rutile NiF$_{2}$ [P4$_{2}$/mnm, no. 136], Li atom occupying a Ni lattice site, substituted fraction x = 1/8
functional: DFT (PBEsol)
remark: not the ground state; doubtful
substitution energy: -3.0 eV

CaC2-II [C2/c]
functional: DFT (r2SCAN)
a-axis length: 6.607 Å
unit-cell parameter b: 4.170 Å
length of lattice vector c: 7.344 Å
experiment: a = 6.6, b = 4.19, c = 7.31 Å (83 K, on the paper's own axes)

HfNCl [R$\bar{3}$m, no. 166], O atom occupying a Cl lattice site, doped with 25% oxygen, biaxially strained by +1.6% in the ordered crystal's own (0001) plane
functional: PBE+D3(BJ)
net magnetic moment of the simulation cell (spin only): 1 μB
highest spin magnetic moment among all atomic sites: 0.352 μB

HfNbC2 [R-3m], (10-10) surface, 5.5 Å film
functional: DFT (PBE)
WF: 4.0 eV

BiInS$_{3}$, Sn atom occupying an In lattice site in a sheet, substituted fraction x = 1/7
functional: HSE06@PBE
remark: doubtful
VBM depth below vacuum: 5.5 eV

GeSe, sheet
functional: DFT (PBE)
VBM depth below vacuum: 4.5 eV

Ca$_{2}$Mg$_{2}$OF$_{6}$ [Pmmn, no. 59]
functional: DFT (PBE)
remark: doubtful: it includes the strain energy of another functional's geometry
formation energy referenced to the P42/nmc phases of Mg$_{4}$OF$_{6}$ and Ca$_{4}$OF$_{6}$: 33.63 meV per atom

PbSn$_{2}$SSe$_{2}$ [P$\bar{3}$m1, no. 164]
functional: DFT (PBEsol)
remark: doubtful
arithmetic mean of the Voigt and Reuss shear moduli: 32.33 GPa
isotropic Young's modulus in the Voigt–Reuss–Hill (VRH) scheme: 81.64 GPa
single-crystal elastic constant C11: 98.44 GPa
single-crystal elastic constant C12: 28.90 GPa
single-crystal elastic constant C13: 44.82 GPa
single-crystal elastic constant C33: 81.85 GPa

NaLi$_{6}$Sc [R$\bar{3}$m, no. 166]
functional: RPBE
N(E) within ~0.2 eV of E$_{F}$: 0.802 states/eV per atom

CaGaGeH [P3m1, no. 156], (11$\bar{2}$0)-oriented surface, film thickness 10.4 Å
functional: DFT (PBE)
VBM depth below vacuum: 4.2 eV

GaSb, (110)-oriented surface, film thickness 4.3 Å
functional: LAK
E$_{vac}$ − E$_{CBM}$: 3.8 eV
experiment: electron affinity = 4.06 eV (single crystal, (110) face, photoelectric threshold minus gap)

TiNb$_{2}$TaC$_{4}$ [P2/m, no. 10], neutral Ti vacancy, 32 atoms/cell
functional: DFT (r2SCAN)
N(E) within ~0.4 eV of E$_{F}$: 0.270 states/eV per atom